DFT results

According to DFT (PBE), Ir3RhO8 (space group No. 10) has a lattice constant a of 4.533 Å, a unit cell dimension b of 3.163 Å and a lattice constant c of 9.057 Å.
At the DFT (r2SCAN) level, Cd2GeSiO6 (space group R3) shows a lattice constant a of 4.999 Å and a lattice constant c of 15.01 Å.
At the DFT (PBE) level, bromine replacing sulfur (3-fold site) in Chevrel-phase SnMo6S8 (1 in every 16 substituted) shows a lattice constant a of 9.281 Å, a lattice constant c of 11.58 Å, an average of the 3 shortest interatomic distances from the doping site of 2.577 Å and a volume change per atom of 1.547 %.
According to DFT (PBE), phosphorus replacing silicon in beta-SiC (1 in every 27 substituted) has a lattice constant a of 4.372 Å, an average of the 4 shortest interatomic distances from the doping site of 1.835 Å and a volume change per atom of -0.515 %.
According to PBE+D3(BJ), arsenic replacing selenium (site 2 of 2) in Se2S7 (space group No. 1) (25% As doping) has a lattice constant a of 6.258 Å, a unit cell dimension b of 6.242 Å, a lattice constant c of 6.223 Å, an average of the 2 shortest interatomic distances from the doping site of 2.285 Å and a volume change per atom of 0.406 %.
At the rev-vdW-DF2 level, FeCdCl4 (space group No. 12) shows a lattice constant a of 11.73 Å, a unit cell dimension b of 3.652 Å, a lattice constant c of 6.514 Å, a density of 3.760 g cm⁻³, an average nearest-neighbor distance ⟨dNN⟩ of 2.506 Å and a conventional unit-cell parameter β of 100.9 deg.
At the DFT (PBEsol) level, Mg substituting for Li in LiHg3 (space group P63/mmc) (under +1.2% of biaxial strain in the (0001) plane, 1 in 6) shows a lattice constant a of 6.318 Å, a lattice constant c of 4.746 Å, an average of the 12 shortest interatomic distances from the doping site of 3.089 Å and a volume change per atom of 0.764 %.
At the DFT (PBEsol) level, phosphorus replacing tellurium in a sheet of PtTiSe3Te (1 in every 6 substituted) shows a lattice constant a of 3.563 Å, a unit cell dimension b of 6.041 Å, a distance between the outermost atomic planes of 3.496 Å, an average of the 3 shortest interatomic distances from the doping site of 2.473 Å and a ΔA_atom/A_atom of -1.219 %.
According to rev-vdW-DF2, hexagonal H2CdO2 has a lattice constant a of 3.545 Å, a lattice constant c of 4.611 Å, a density of 4.845 g cm⁻³, an average nearest-neighbor distance ⟨dNN⟩ of 1.249 Å and a mean interlayer d-spacing of 4.611 Å. In the lab, H2CdO2 (P-3m1) shows a = 3.475, c = 4.67 Å and a density of 4790 kg/m³ (trigonal, 288 K).
According to DFT (PBEsol), NiCoSi2 (space group No. 25) has a lattice constant a of 2.853 Å, a unit cell dimension b of 3.304 Å, a lattice constant c of 4.704 Å, a density of 6.509 g cm⁻³, an average nearest-neighbor distance ⟨dNN⟩ of 2.337 Å and a shortest nearest-neighbor distance of 2.336 Å.
According to DFT (PBE), InGaNAs (space group P3m1) has a lattice constant a of 3.807 Å and a lattice constant c of 6.270 Å.
At the DFT (r2SCAN) level, potassium replacing lanthanum (site 1 of 2) in YLa (space group No. 156) (7.14% K doping) shows a lattice constant a of 3.707 Å, a lattice constant c of 12.02 Å, an average of the 12 shortest interatomic distances from the doping site of 3.842 Å and a volume change per atom of 1.653 %.
At the DFT (PBE) level, Ni3Pt2CoFe2 (space group No. 12) shows a lattice constant a of 8.986 Å, a unit cell dimension b of 5.278 Å, a lattice constant c of 5.170 Å and a conventional unit-cell parameter β of 125.0 deg.
At the DFT (PBE) level, a two-dimensional (2D) nanosheet of BeSiCS shows a lattice constant a of 3.237 Å, an average nearest-neighbor distance ⟨dNN⟩ of 1.900 Å, a distance between the outermost atomic planes of 3.152 Å and an average distance between Be and its 3 nearest neighbours of 1.874 Å.
According to DFT (PBEsol), gallium replacing lithium in Heusler InAg2Li (1 in every 8 substituted) has a lattice constant a of 6.490 Å, an average of the 8 shortest interatomic distances from the doping site of 2.787 Å and a volume change per atom of 0.601 %.
At the DFT (PBEsol) level, WNa2O4 (space group No. 227) shows a lattice constant a of 9.110 Å. In the lab, it shows a = 9.13 Å (298 K, time-of-flight neutron powder diffraction).
According to DFT (PBEsol), ZrP2 (space group No. 62) has a lattice constant a of 6.418 Å, a unit cell dimension b of 3.476 Å, a lattice constant c of 8.723 Å, a density of 5.228 g cm⁻³, an average nearest-neighbor distance ⟨dNN⟩ of 2.579 Å and a shortest nearest-neighbor distance of 2.365 Å. As measured, ZrP2 (Pnma) has a = 6.493, b = 3.512, c = 8.743 Å (distorted PbCl2 type, orthorhombic, Pnma setting, powder XRD, on the paper's own axes) and a density of 5.098 g/cm³ (X-ray).
According to DFT (PBEsol), Ta2O5 (space group No. 65) (at a (001) biaxial strain of +0.8%) has a lattice constant a of 3.870 Å, a unit cell dimension b of 13.11 Å and a lattice constant c of 3.857 Å.
At the DFT (PBEsol) level, a two-dimensional (2D) nanosheet of Si3H shows a lattice constant a of 3.836 Å and a distance between the outermost atomic planes of 10.07 Å.
According to DFT (r2SCAN), antimony replacing tellurium (site 2 of 2) in Pb4SeTe3 (space group No. 123) (8.33% Sb doping) has a lattice constant a of 4.550 Å, a lattice constant c of 12.91 Å, an average of the 6 shortest interatomic distances from the doping site of 3.196 Å and a volume change per atom of -0.563 %.
At the DFT (PBE) level, Rb2KCrF6 (space group Fm-3m) shows a lattice constant a of 8.965 Å, a density of 3.467 g cm⁻³, an average nearest-neighbor distance ⟨dNN⟩ of 2.246 Å and a shortest nearest-neighbor distance of 1.934 Å. When it is measured, a = 8.817 Å (diffraction).
According to DFT (PBEsol), MoW3B8 (space group No. 156) has a lattice constant a of 3.004 Å and a lattice constant c of 13.92 Å.
At the DFT (LDA) level, fluorite-type CoSi2 (space group Fm-3m) shows a lattice constant a of 5.274 Å. Experiment gives it a = 5.37 Å (CaF2 type).
At the DFT (PBEsol) level, Ge2STe (space group No. 8) (in-plane biaxial strain of -2%, (100) orientation ({0001} in the parent hexagonal cell)) shows a lattice constant a of 7.262 Å, a unit cell dimension b of 3.902 Å and a lattice constant c of 6.664 Å.
According to DFT (PBE), TaNbC2 (space group R-3m) has a lattice constant a of 3.169 Å and a lattice constant c of 15.53 Å.
According to DFT (PBE), bromine replacing chlorine in Bi2LuO4Cl (space group No. 123) (1 in every 4 substituted) has a lattice constant a of 3.860 Å, a lattice constant c of 9.113 Å, an average of the 20 shortest interatomic distances from the doping site of 3.645 Å and a volume change per atom of 1.048 %.
According to DFT (PBEsol), oxygen replacing nitrogen (site 2 of 4) in Al3GaN4 (space group No. 156) (biaxial ε∥ = +3% on (0001), doping level 1/16) has a lattice constant a of 3.224 Å, a lattice constant c of 9.999 Å, an average of the 4 shortest interatomic distances from the doping site of 2.018 Å and a volume change per atom of 0.972 %.
At the DFT (r2SCAN) level, Cd6S5Se (space group No. 1) shows a lattice constant a of 4.197 Å, a unit cell dimension b of 8.013 Å, a lattice constant c of 9.969 Å, a density of 4.859 g cm⁻³, an average nearest-neighbor distance ⟨dNN⟩ of 2.556 Å and an average distance between Se and its 4 nearest neighbours of 2.636 Å.
At the DFT (PBEsol) level, Zn substituting for Ga in InGa2Al3P6 (space group Cm) (1 in 6) shows a lattice constant a of 6.773 Å, a unit cell dimension b of 11.69 Å, a lattice constant c of 6.775 Å, an average of the 4 shortest interatomic distances from the doping site of 2.342 Å and a volume change per atom of -0.216 %.
According to DFT (r2SCAN), NbTa2C3 (space group No. 164) has a lattice constant a of 3.158 Å and a lattice constant c of 7.749 Å.
At the DFT (PBEsol) level, a (111) surface slab of Cd (≈13-Å-thick layer) shows a lattice constant a of 3.083 Å and an average nearest-neighbor distance ⟨dNN⟩ of 3.083 Å.
At the DFT (PBE) level, sulfur replacing nitrogen in rock-salt HfN (space group No. 225) (1 in every 27 substituted) shows a lattice constant a of 4.560 Å, an average of the 6 shortest interatomic distances from the doping site of 2.441 Å and a volume change per atom of 1.744 %.